Calculated properties

SnCd2Pb2Se5(100) slab (R-3m), 10.7 Å thick film by hybrid DFT (HSE06) → calculated Eg (direct) 0.732 eV
PdPb2Cl6 (P2_1/c) by HISS+SOC → calculated Eg (direct) 3.764 eV
MgCu2SiS4 (I-42m), (100) surface, 10.8 Å film by hybrid DFT (HSE06) → calculated Eg (direct) 2.660 eV [experiment: bulk MgCu2SiS4 (Pmn21): band gap = 3.2 eV (powder, UV/Vis/NIR diffuse reflectance)]
Ga5PAs2Sb2 (Cm), (010) surface, 4.1 Å film by DFT (r2SCAN) → calculated Eg (direct) 1.803 eV
Li2SiO3(110) slab (Cmc2_1), 4.7 Å thick film by PBE0@PBE → calculated Eg (direct) 6.178 eV
ScFrSe2(11-20) slab (P6_3/mmc), 10.0 Å thick film by hybrid DFT (HSE06) → calculated Eg (direct) 2.384 eV
LaBiO2Te (I4mm), (100) surface, 6.1 Å film by HSE03 → calculated Eg (direct) 0.565 eV
In2AlAs3 (C2), (100) surface, 12.6 Å film by DFT (r2SCAN) → calculated Eg (direct) 1.298 eV
Os2SrO6(10-11) slab (P-31m), 3.4 Å thick film by HISS+SOC → calculated Eg (direct) 0.638 eV
Zn2MgSe2Te (Cm) by MS0 → calculated Eg (direct) 1.887 eV
ZnCdS2(100) slab (P-4m2), 13.8 Å thick film by hybrid DFT (HSE06) → calculated Eg (direct) 2.741 eV
LaNaRb2F6(100) slab (I4/m), 9.5 Å thick film by HISS → calculated Eg (direct) 7.406 eV
Ga2InSb3(010) slab (Cmc2_1), 11.4 Å thick film by HISS → calculated Eg (direct) 1.289 eV
Ga4InPAs4(11-20) slab (R3m), 6.0 Å thick film by hybrid DFT (HSE06) → calculated Eg (direct) 1.214 eV
MgFr2F4(100) slab (I4/mmm), 8.4 Å thick film by hybrid DFT (HSE06) → calculated Eg (direct) 6.318 eV
Cs3H2F (I4/mmm) by DFT (r2SCAN) → calculated Eg (direct) 2.998 eV
In2Hf6S (Fm-3m) by HISS → calculated Eg (direct) 0.245 eV
HfTeH2 (R3m) by hybrid DFT (HSE06) → calculated Eg (direct) 1.343 eV, mh* (harmonic average over directions) 0.265 m₀
CdCaBaPAs(110) slab (Cmc2_1), 12.7 Å thick film by BEEF-vdW → calculated Eg (direct) 0.755 eV
AlGa5P4As2(010) slab (Cm), 17.5 Å thick film by DFT-PBEsol → calculated Eg (direct) 1.303 eV
MgC2 (P4_2/mnm) by DFT-PBEsol → calculated Eg (direct) 2.733 eV
IrPbNaH6 (F-43m) by HISS → calculated Eg (direct) 3.371 eV
2H-WTe2, 2D sheet, layer count 3 by DFT (LDA) → calculated Eg (direct) 0.979 eV
CaLiAs, film, in (001) orientation,, around 8 Å in thickness by DFT (r2SCAN) → calculated Eg (direct) 1.013 eV